Simulation summary

r2SCAN meta-GGA gives AgSr2CuO4 in P4/mmm a calculated E$_{gap}$ of 0.00 eV. r2SCAN meta-GGA gives intermetallic LaScIr$_4$ in No. 216 a magnetic moment of 0.00 μ_B/atom. r2SCAN meta-GGA gives the rubidium iron chromium selenide RbFeCrSe$_2$ in No. 119 a formation energy per atom of -0.78 eV atom⁻¹. HSE06 hybrid DFT predicts that the rubidium gold oxide RbAuO$_2$ in No. 63 has a magnetic moment of 0.00 μ_B/atom. r2SCAN+U gives Ba$_5$Mn$_3$As$_2$F$_{10}$ in No. 99 a crystal density of 5.21 g/cm^3. HSE06 hybrid DFT gives K$_2$BeF$_4$ (potassium tetrafluoroberyllate) in No. 216 a formation energy per atom of -2.92 eV atom⁻¹. DFT (PBE) predicts that Mn3Fe2OsPt4 in P4/mmm has a volume of 14.1 Å3/atom. r2SCAN meta-GGA predicts that Nb6Mn16Si7 in Fm-3m has a volume of 13.3 Å3/atom. DFT (PBE) gives the cesium chromium telluride Cs$_2$CrTe$_2$ in No. 72 a formation energy per atom of -0.65 eV atom⁻¹. r2SCAN meta-GGA gives KNaFeO(PO$_4$) in No. 57 a crystal density of 2.66 g/cm^3, a ΔE vs. competing phases of 16 meV/atom and an energy of cohesion of 4.90 eV atom⁻¹. r2SCAN+U predicts that the potassium cobalt fluoride KCoF$_4$ in No. 15 has a magnetic moment of 0.00 μ_B/atom. r2SCAN meta-GGA gives the barium tantalum tungsten oxide Ba$_2$TaWO$_6$ in No. 225 a magnetic moment of 0.00 μ_B/atom. DFT (PBE) predicts that RhSbTe in No. 198 has a magnetic moment of 0.00 μ_B/atom. r2SCAN+U gives the lanthanum nickel chromium oxide La$_2$NiCrO$_6$ in No. 2 a largest site-resolved magnetic moment of 1.75 μ_B, a magnetic polarization J of 0.40 T and an E(lowest non-FM order) − E(FM) of 10 meV per magnetic atom. r2SCAN+rVV10 gives In$_2$Th$_3$I$_{12}$Cl$_2$ in No. 5 (spin-paired calculation) a volume of 40.2 Å3/atom. r2SCAN meta-GGA gives C14 ZrMn$_2$ in No. 194 (spin-paired calculation) a modulus of elasticity in shear of 24 GPa and a Young's modulus of elasticity of 68 GPa. r2SCAN+U predicts that LiMnO$_2$ (lithium manganese(III) oxide) in No. 62 has a volume of 9.1 Å3/atom. Experimentally, LiMnO2 (Pmmn) has a volume of 9.24 Å³/atom (diffraction). HSE06 hybrid DFT predicts that 3R-molybdenum ditelluride in No. 160 has a calculated E$_{gap}$ of 1.28 eV. Measurements on MoTe2 (2H hexagonal, P63/mmc) find a band gap of 0.83 eV. GW (G0W0@r2SCAN) predicts that CaH(NH2) in Pnma has a calculated E$_{gap}$ of 6.38 eV. r2SCAN meta-GGA predicts that the lanthanum ruthenium phosphide LaRu$_2$P$_2$ in No. 139 has a formation energy per atom of -1.16 eV atom⁻¹. r2SCAN meta-GGA predicts that intermetallic Sc$_2$FeIr$_3$ in No. 194 has a largest site-resolved magnetic moment of 2.99 μ_B, a magnetic polarization J of 0.00 T, an absolute spin polarisation at the Fermi level of 0.0 % and an E(lowest non-FM order) − E(FM) of -58.3 meV per magnetic atom. r2SCAN+rVV10 predicts that Br4Cs2I2Pd in #139 has a calculated derivative of the energy gap with respect to ln V of 3.63 eV, a band gap pressure coefficient of -239.5 meV per GPa and a calculated dE_g^dir/d ln V of 2.55 eV. PBE force theorem, mean field predicts that the potassium thallium palladium chloride KTl$_2$PdCl$_5$ in No. 123 (transition: Néel) has a Néel point from molecular-field theory with force-theorem exchange constants of 152 K. r2SCANh predicts that TiSi$_2$O$_6$ in No. 96 has a calculated E$_{gap}$ of 5.86 eV. r2SCAN+rVV10 predicts that EuI$_2$ (europium(II) iodide) in No. 62 has a formation energy per atom of -1.83 eV atom⁻¹. In experiments on EuI2 (P21/c), the formation enthalpy is -574.6 kJ/mol, or -1.985 eV/atom (298 K, Knudsen effusion). r2SCAN meta-GGA gives intermetallic CaPd$_2$Al$_3$ in No. 191 a volume of 17.9 Å3/atom. As measured, CaPd2Al3 (P6/mmm) has a volume of 17.88 Å³/atom (293 K, diffraction). DD-r2SCANH predicts that Al$_2$S$_3$ (aluminum sulfide) in No. 9 has a calculated E$_{gap}$ of 4.81 eV. When Al2S3 (wurtzite) is measured, the band gap is 4.1 eV (298 K). r2SCAN meta-GGA predicts that Cs5MnO4 in P-1 has a formation energy per atom of -1.44 eV atom⁻¹. HSE06 hybrid DFT predicts that beta-BaCu$_2$S$_2$ has a calculated minimum direct energy gap of 1.49 eV, a crystal density of 5.64 g/cm^3 and a ΔE vs. competing phases of 16 meV/atom. Experimentally, BaCu2S2 (α, Pnma) has a band gap of 2.3 eV. r2SCAN meta-GGA gives BaY(BO3)(CO3) in P21/m a bulk modulus K of 80 GPa. optB86b-vdW gives PdSe2Br6 in P-1 a volume of 30.3 Å3/atom. r2SCAN meta-GGA gives the rubidium sodium ruthenium oxide RbNaRuO$_3$ in No. 63 a crystal density of 4.64 g/cm^3, a ΔE vs. competing phases of 92 meV/atom and an energy of cohesion of 4.15 eV atom⁻¹.